Computed values

RPBE run on cubanite (CuFe2S3) finished: heat of formation = -0.4 eV atom⁻¹
vdW-DF3-opt2 run on B20 iron germanide finished: heat of formation = -0.1 eV atom⁻¹
LDA run on fluorite-type praseodymium dihydride finished: heat of formation = -0.7 eV atom⁻¹; vs experimental value: formation enthalpy = -0.72 eV/atom (from dissociation pressures)
BEEF-vdW run on LuAu2 (space group I4/mmm, tetragonal) finished: heat of formation = -0.8 eV atom⁻¹
optB88-vdW run on tetragonal barium acetylide (space group I4/mmm, tetragonal) finished: heat of formation = -0.1 eV atom⁻¹; vs experimental value: formation enthalpy = -17.7 kcal/mol (298 K)
HSE06 run on Li2O (space group Fm-3m) finished: heat of formation = -1.9 eV atom⁻¹; vs experimental value: formation enthalpy = -142.4 kcal/mol (fluorite type, 298 K)
PBEsol run on ThMn12-type titanium beryllide finished: heat of formation = -0.1 eV atom⁻¹
MS2 run on W5Si3-type pentavanadium trisilicide finished: heat of formation = -0.5 eV atom⁻¹; vs experimental value: formation enthalpy = -110.5 kcal/mol (298 K)
HSE06+D3 run on In4Te3 (tetraindium tritelluride) (space group Pnnm, orthorhombic) finished: heat of formation = -0.3 eV atom⁻¹; vs experimental value: formation enthalpy = -235.5 kJ/mol, or -0.3487 eV/atom (powder, 298.15 K, bomb calorimetry of the reaction with Te to InTe)
PBE run on Eu3Fe5O12 garnet finished: heat of formation = -1.9 eV atom⁻¹
PBE+D3 run on half-Heusler GdPdBi finished: heat of formation = -0.9 eV atom⁻¹
r²SCAN0 run on 2H-molybdenum diselenide finished: heat of formation = -0.8 eV atom⁻¹; vs experimental value: formation enthalpy = -234.4 kJ/mol (298 K, fluorine combustion calorimetry)
r²SCAN+rVV10, corrected for spin-orbit coupling run on paraelectric SbSI (space group Pnma) finished: heat of formation = -0.4 eV atom⁻¹; vs experimental value: SbSI (phase not stated): formation enthalpy = -25.4 kcal/mol (vapour pressure measurement)
revPBE+D3 run on lillianite Pb3Bi2S6 finished: heat of formation = -0.5 eV atom⁻¹
MS2 run on NaInTe2 (space group I4/mcm) finished: heat of formation = -0.6 eV atom⁻¹
vdW-DF2 run on almandine (Fe3Al2Si3O12) finished: heat of formation = -2.5 eV atom⁻¹; vs experimental value: formation enthalpy = -5260.6 kJ/mol (almandine, 298 K)
BEEF-vdW run on La2S3 (space group Pnma) finished: heat of formation = -2.3 eV atom⁻¹; vs experimental value: formation enthalpy = -1184 kJ/mol, or -2.454 eV per atom
r²SCAN0 run on Cs3Sb2Br9 (space group P-3m1) finished: heat of formation = -1.4 eV atom⁻¹
r²SCAN0 run on FeTe2O5Br (space group P21/c) finished: heat of formation = -1.2 eV atom⁻¹
RPBE run on rock salt samarium monosulphide, 4f in valence finished: heat of formation = -2.1 eV atom⁻¹; vs experimental value: formation enthalpy = -431 kJ/mol (cubic, 298 K)
PBE run on CsSc(SeO3)2 (space group Pnma, orthorhombic) finished: heat of formation = -1.7 eV atom⁻¹
revPBE run on calciotantite (CaTa4O11) finished: heat of formation = -2.8 eV atom⁻¹
PBE run on B2 cesium iodide finished: heat of formation = -1.5 eV atom⁻¹; vs experimental value: formation enthalpy = -337 kJ/mol (298 K)
revPBE run on L12 LuPt3 (space group Pm-3m) finished: heat of formation = -1.0 eV atom⁻¹
HSE06+D3 run on scheelite strontium tungstate finished: heat of formation = -2.7 eV atom⁻¹; vs experimental value: formation enthalpy = -1639 kJ/mol (298 K, Barin's thermochemical tables)
LAK run on Ru2VSi (space group Fm-3m) finished: heat of formation = -0.6 eV atom⁻¹
SCAN run on La3Se4 (space group I-43d, cubic) finished: heat of formation = -2.3 eV atom⁻¹; vs experimental value: formation enthalpy = -1340 kJ/mol (298 K)
vdW-DF-cx run on MgCu2-type TmPt2 finished: heat of formation = -1.1 eV atom⁻¹
optB88-vdW run on GdFeO3 (space group Pnma) finished: heat of formation = -2.7 eV atom⁻¹; vs experimental value: formation enthalpy = -1370 kJ/mol (compiled experimental thermochemistry)
AM05 run on PrLuSe3 (space group Cmcm, orthorhombic) finished: heat of formation = -1.8 eV atom⁻¹
rev-vdW-DF2 run on NaBO2 (sodium metaborate) (space group R-3c, rhombohedral) finished: heat of formation = -2.4 eV atom⁻¹; vs experimental value: formation enthalpy = -977 kJ/mol (298 K)
PBE run on GdNi (space group Cmcm, orthorhombic) finished: heat of formation = -0.4 eV atom⁻¹; vs experimental value: formation enthalpy = -60 kJ/mol (298 K, high temperature calorimetry)